formula & symmetry & system & expt. & theory & remark & result \\
\hline
titanium nitride (TiN) & - & keeping the HfN lattice & - & PBE+rVV10L & - & density of states N(E) averaged over approximately E$_F$ ± 0.2 eV 0.565 states/eV per atom; average band velocity magnitude at E$_F$ 5.621 10⁵ m/s \\
NbSiO$_4$ & Cmmm & - & - & GGA-PBE & - & E$_{form}$ -2.52 eV atom⁻¹ \\
AlB$_3$N$_4$ & Pmm2 & - & - & PBE+D3(BJ) & - & calculated E$_g$^dir 2.697 eV \\
Be$_2$KBO$_3$F$_2$ & R32 & at 15 GPa & Be2KBO3F2 (R32) at ambient pressure: volume = 11.78 Å³/atom (diffraction) & GGA-PBEsol & - & volume per atom 8.4 Å³ per atom \\
Li$_4$CTe$_6$O & P$\bar{6}$2m & - & - & GGA-PBE & - & volume per atom 23.6 Å³ per atom \\
Ge$_7$Si & Pmn2$_1$ & - & - & r²SCAN & - & volume per atom 22.4 Å³ per atom \\
NbCs$_3$O$_8$ & I$\bar{4}$2m & - & - & SCAN & doubtful: it includes the strain energy of another functional's geometry & E$_{form}$ -1.61 eV atom⁻¹ \\
Y3LuO6 & R3 & +3.6% biaxial strain in the (0001) plane & - & SevenNet-0 (machine-learned potential) & - & strain energy E$_s$ 32.34 meV atom⁻¹; avg. in-plane stress (+ = tension) 9.766 GPa \\